DFT results

## HfZrO4 (I41/a)
r2SCAN results
theoretical largest Eg near the Fermi energy: 4.818 eV
theoretical energy gap between occupied and unoccupied states: 4.818 eV

## Al₅PAs₂Sb₂ (Cm)
LDA results
theoretical largest Eg near the Fermi energy: 1.013 eV
theoretical energy gap between occupied and unoccupied states: 1.013 eV

## LiF, oxygen dopant on a fluorine site (OF), 1 of 16 replaced
PBE results
theoretical largest Eg near the Fermi energy: 7.567 eV
theoretical energy gap between occupied and unoccupied states: 0.000 eV
experiment: undoped LiF (Fm-3m): band gap 13.7 eV (single crystal, optical absorption)

## Sb₂SeTe₂ (R3m), lead dopant on an antimony site (PbSb) (next to 3 Se and 3 Te), 1 of 14 replaced
LDA results
theoretical largest Eg near the Fermi energy: 0.422 eV
theoretical energy gap between occupied and unoccupied states: 0.000 eV
experiment: undoped Sb2SeTe2 (alloy, R-3m): band gap 0.24 eV (300 K, infrared transmission)

## In₂Ga₃AlP₆ (P3m1)
HSE06+D4 results
theoretical largest Eg near the Fermi energy: 1.525 eV
theoretical energy gap between occupied and unoccupied states: 1.525 eV

## alpha-Si₃N₄
HSE06+D3(BJ) results
theoretical largest Eg near the Fermi energy: 6.126 eV
theoretical energy gap between occupied and unoccupied states: 6.126 eV
experiment: optical gap 5.6 eV (powder, diffuse reflectance edge)

## GaN, zinc dopant on a gallium site (ZnGa), with 25% zinc
RPBE results
theoretical largest Eg near the Fermi energy: 1.333 eV
theoretical energy gap between occupied and unoccupied states: 0.000 eV
experiment: undoped GaN (wurtzite, P63mc): band gap 3.4 eV (optical)

## InGaAlP₃ (P3m1), neutral aluminum antisite on the gallium site (AlGa) (site 1 of 2), 36 atoms/cell
mBJ results
theoretical largest Eg near the Fermi energy: 1.744 eV
theoretical energy gap between occupied and unoccupied states: 1.744 eV

## InGa₅P₅As (P3m1)
HSE06 results
theoretical largest Eg near the Fermi energy: 1.614 eV
theoretical energy gap between occupied and unoccupied states: 1.614 eV

## ScB₃O₆ (C2)
r2SCAN results
theoretical largest Eg near the Fermi energy: 4.796 eV
theoretical energy gap between occupied and unoccupied states: 4.796 eV

## orthorhombic BaI₂, selenium dopant on an iodine site (SeI) (3-fold site), with 12.5% selenium
HSE06@PBE results
theoretical largest Eg near the Fermi energy: 2.098 eV
theoretical energy gap between occupied and unoccupied states: 1.683 eV
net spin magnetisation per cell: 1 Bohr magnetons
highest spin moment of any atom: 0.305 Bohr magnetons

## ZnSnSi2O7 (C2)
PBE+D3 results
theoretical largest Eg near the Fermi energy: 3.113 eV
theoretical energy gap between occupied and unoccupied states: 3.113 eV